Simulation summary

According to DFT-r2SCAN, orthorhombic AuMgRbS2 (Cmme) (remark: doubtful) has a mh* (harmonic average over directions) of 0.494 m_e. At the DFT-r2SCAN level, orthorhombic Mg3MoP4 (Pmn2_1) (-1% uniaxial strain along [100]) (remark: without LO-TO splitting) shows a highest-frequency Γ mode without LO–TO splitting of 428 1/cm. At the r2SCAN+SOC level, orthorhombic Al2GaTi3 (Cmmm) shows a V/N of 15.8 Å³ per atom. At the rVV10 level, trigonal S4Se2Ti2Zr (P3m1) (-0.5% biaxial strain in the (0001) plane) shows a calculated band-gap energy of 0.00 eV. At the BEEF-vdW level, triclinic AgCuGeS3SeSr (P1) (at 4 GPa) shows a V/N of 21.3 Å³ per atom. At the DD-r2SCANH level, tetragonal ordered Rb0.5K0.5LiSe (P4mm) shows a calculated band-gap energy of 4.49 eV. At the DFT-r2SCAN level, Ru2Ir3Ag (P4/mmm) shows an average DOS within approximately ±0.2 eV of the Fermi level of 0.804 states/eV per atom. At the r2SCAN+rVV10 level, orthorhombic Ga5LaNi2 (Immm) shows an average DOS within approximately ±0.4 eV of the Fermi level of 0.319 states/eV per atom. At the PET-MAD-S 1.6 (machine-learned potential) level, rhombohedral Y2Zn2Zr3 (R3m) shows a V/N of 22.9 Å³ per atom. According to DFT-r2SCAN, tetragonal AlHf4N4 (I4/m) has an E_form of -1.41 eV atom⁻¹. At the r2SCAN+SOC level, rhombohedral AlCHf2 (R3m) (remark: doubtful: it includes the strain energy of another functional's geometry) shows an E_form of -0.77 eV atom⁻¹. Experimentally, WTe2 (1T' monolayer, Pmn21) has a band gap of 0.06 eV (monolayer, film, ARPES). At the evGW0@PBEsol level, 2H-tungsten(IV) telluride (+2.4% biaxial strain in the (0001) plane, other dimensions held) shows a calculated band-gap energy of 0.91 eV. At the DFT-HSE06 level, hexagonal InPt5 (P-62m) (-1.6% biaxial strain in the (0001) plane) shows a lowest optical-branch frequency at the BZ center (negative for an imaginary mode) of 40.76 1/cm. According to DFT-r2SCAN, monoclinic CoMo3 (C2/m) has a cell length a of 5.355 Å, a unit-cell parameter b of 8.621 Å, a c of 3.140 Å, a ρ of 9.803 g/cm^3, an average nearest-neighbour interatomic distance of 2.646 Å and a mean interatomic distance between cobalt and its 8 nearest neighbouring atoms of 2.688 Å. According to PBEsol+U, hexagonal BaMgOS (P6_3mc) has a static dielectric constant of 9.8. At the r2SCAN+rVV10 level, rhombohedral ordered GeS0.5Te0.5 (R3m) (at 6 GPa) shows a V/N of 21.1 Å³ per atom.